We ran DFT (r2SCAN) on Co3Ru4Cu5 (P3m1) and found that its average volume per atom is 12.3 Å3/atom.

We ran PET-OMat-S (machine-learned potential) on FeSbO4 (I41md, #109) (-1.2% biaxial strain in the (001) plane) and found that its elastic strain energy is 3.018 meV per atom and its direction-averaged in-plane stress σip (positive for tension) is -3.608 GPa.

We ran DFT (PBEsol) on NaTbO2 (I41/amd, #141) and found that its net spin moment is 1.50 Bohr magnetons per atom.

We ran DFT (PBEsol) on Ca4PdS6 (R-3c) (remark: doubtful) and found that its hole effective mass (harmonic mean over directions) is 0.648 m₀.

We ran hybrid DFT (HSE06) on BaBiBS4 (C2/m) and found that its calculated min. direct gap is 2.946 eV. When it is measured, the band gap is 2.34 eV (experimental value quoted from Geng et al.).

We ran PBEsol+DMFT on MgVO3 (Cmcm, #63) (-1% biaxial strain in the (010) plane) and found that its calculated band-gap energy is 1.25 eV.

When CaMnAu2 (Fm-3m, #225) is calculated with DFT (PBEsol) (remark: without LO-TO splitting), the highest optical phonon frequency at Γ is 233 cm-1.

When CrPSiO (Pmc21, #26) (spins parallel) is calculated with hybrid DFT (HSE06), the net spin moment is 1.19 Bohr magnetons per atom.